{"compound": "tetragonal Ni6CoCr", "space_group": "I4/mmm, #139", "method": "PET-OMat-S (machine-learned potential)", "shear modulus (VRH average) [GPa]": 93.24, "Hill Young's modulus E_H [GPa]": 238.8, "ω_max(Γ) of the simulation cell [cm⁻¹]": 275.7, "ν_H": 0.281, "polycrystalline P-wave velocity [km s⁻¹]": 5.902, "S-wave velocity of the polycrystalline material [km s⁻¹]": 3.258}
{"compound": "monoclinic ordered CuSn1.5Ge0.5Te3", "space_group": "C2/m, #12", "method": "AM05", "calculated band gap [eV]": 0.00}
{"compound": "rhombohedral ordered CdS0.5Te0.5", "space_group": "R3m, #160", "system": "R3m order with 12% unlike pairs", "method": "BEEF-vdW", "formation enthalpy [eV atom⁻¹]": -0.53}
{"compound": "tetragonal In5Cu", "space_group": "P4/mmm, #123", "method": "vdW-DF3-opt1", "remark": "doubtful", "DOS near E_F (about ±0.2 eV) [states/eV per atom]": 0.431}
{"compound": "tetragonal CoFeNi2", "space_group": "I-4m2, #119", "method": "LDA", "remark": "without LO-TO splitting", "highest phonon wavenumber at q = 0 (without LO–TO splitting) [cm⁻¹]": 282}
{"compound": "Cu2ZnGeS4", "space_group": "P1", "method": "PET-MAD-S 1.6 (machine-learned potential)", "formation enthalpy [eV atom⁻¹]": -0.59}
{"compound": "rhombohedral Al2Ga4InP7", "space_group": "R3m, #160", "method": "r²SCAN", "unit-cell parameter a [angstrom]": 3.902, "c-axis length [angstrom]": 67.09, "crystallographic density D_x [g/cm^3]": 3.743, "average nearest-neighbor distance [angstrom]": 2.371}
{"compound": "rhombohedral Co4MoTi3", "space_group": "R-3m, #166", "method": "r²SCAN", "formation enthalpy [eV atom⁻¹]": -0.30}
{"compound": "rhombohedral InNi8Ca3", "space_group": "R3m, #160", "system": "at 10 GPa", "method": "r²SCAN", "volumetric strain [%]": -7.165}
{"compound": "hexagonal CoV3N2", "space_group": "P6_3/mmc, #194", "method": "r²SCAN", "remark": "doubtful", "V/N [Å³ per atom]": 10.2}
{"compound": "rhombohedral InNa5F8", "space_group": "R-3m, #166", "method": "LDA", "V/N [Å³ per atom]": 13.9}
{"compound": "monoclinic Sn4Cd2La3", "space_group": "C2/m, #12", "method": "r2SCAN+rVV10", "formation enthalpy [eV atom⁻¹]": -0.69}
{"compound": "bromoform (CHBr3)", "space_group": "P6_3, #173", "system": "at 1.5 GPa", "method": "HSE06+D3", "remark": "without LO-TO splitting", "highest phonon wavenumber at q = 0 (without LO–TO splitting) [cm⁻¹]": 3172}
{"compound": "tetragonal Al4Rh2Mn", "space_group": "P4/mmm, #123", "system": "on the lattice of MnRh2Cd4", "method": "PBEsol", "net spin moment [μ_B/atom]": 0.00}
{"compound": "rhombohedral C4Br6", "space_group": "R-3m, #166", "system": "at 4.5 GPa", "method": "LDA", "hole effective mass m_h* harmonically averaged over directions [mₑ]": 0.766}
{"compound": "orthorhombic GaZnLa", "space_group": "Imma, #74", "method": "r²SCAN", "DOS near E_F (about ±0.2 eV) [states/eV per atom]": 0.465, "total-energy difference E − E_Imm2 [meV per atom]": 77.64}
{"compound": "rhombohedral MgInSb", "space_group": "R3m, #160", "method": "HSE06", "calculated band gap [eV]": 0.00}
{"compound": "orthorhombic Zn4Pd3CuBa2", "space_group": "C222, #21", "method": "r2SCAN+SOC", "remark": "doubtful: it includes the strain energy of another functional's geometry", "formation enthalpy [eV atom⁻¹]": -0.41}
{"compound": "YbCoIn5", "space_group": "P4/mmm", "method": "SCAN+rVV10", "DOS near E_F (about ±0.2 eV) [states/eV per atom]": 0.378}
{"compound": "hexagonal Ga2Mo2C", "space_group": "P6_3/mmc, #194", "system": "+1.6% uniaxial strain along [0001]", "measured": "unstrained Ga2Mo2C (P63/mmc): band gap 0 eV (metallic, no gap)", "method": "WC", "calculated band gap [eV]": 0.00}
{"compound": "orthorhombic In3La3Si", "space_group": "Imm2, #44", "method": "r²SCAN", "formation enthalpy [eV atom⁻¹]": -0.66}
{"compound": "orthorhombic Mn5B6", "space_group": "Cmmm, #65", "system": "spins ferromagnetic", "method": "r2SCAN+rVV10", "DOS near E_F (about ±0.4 eV) [states/eV per atom]": 0.334, "spin polarisation in the vicinity of the Fermi level [%]": 12.55, "highest spin magnetic moment among all atomic sites [μ_B]": 2.534}
{"compound": "triclinic C32H34N2O2S2", "space_group": "P-1, #2", "method": "DD-PBE0", "calculated band gap [eV]": 2.05}
{"compound": "tetragonal Ir2Zr2La", "space_group": "I4/mmm, #139", "method": "PET-OMat-S (machine-learned potential)", "lowest optical-branch frequency at the BZ center (negative for an imaginary mode) [cm⁻¹]": 66.12}
{"compound": "tetragonal Co5Hf4Mg", "space_group": "P4/mmm, #123", "method": "MACE-MPA-0 (machine-learned potential)", "remark": "without LO-TO splitting", "highest phonon wavenumber at q = 0 (without LO–TO splitting) [cm⁻¹]": 296}
{"compound": "Gd4SnPTe2", "space_group": "Imma", "system": "C2/m order with 62% unlike pairs", "method": "r²SCAN", "remark": "doubtful", "DOS near E_F (about ±0.4 eV) [states/eV per atom]": 0.350}
{"compound": "WNbV2C3", "space_group": "R3m", "method": "HSE12s", "calculated band gap [eV]": 0.00}
{"compound": "tetragonal ZnNi2Pd", "space_group": "P4/mmm, #123", "method": "PET-OMat-S (machine-learned potential)", "compression modulus [GPa]": 162}
{"compound": "tetragonal FeRu2Nb", "space_group": "P4/mmm, #123", "method": "r²SCAN", "remark": "without LO-TO splitting", "highest phonon wavenumber at q = 0 (without LO–TO splitting) [cm⁻¹]": 275}
{"compound": "In2Ga5P6Sb", "space_group": "R3m", "system": "+2.25% biaxial strain in the (0001) plane, other dimensions held", "method": "r²SCAN", "strain energy [meV per atom]": 12.03, "average in-plane stress (tensile positive) [GPa]": 3.668}
{"compound": "trigonal ordered Cd0.125Zn0.875O", "space_group": "P3m1, #156", "system": "-1% biaxial strain in the (11-20) plane", "method": "HSE06", "V/N [Å³ per atom]": 12.4}
{"compound": "rhombohedral GaCuSi2O6", "space_group": "R3, #146", "system": "+1% biaxial strain in the (0001) plane", "method": "PBEsol", "strain energy [meV per atom]": 2.414, "average in-plane stress (tensile positive) [GPa]": 5.026}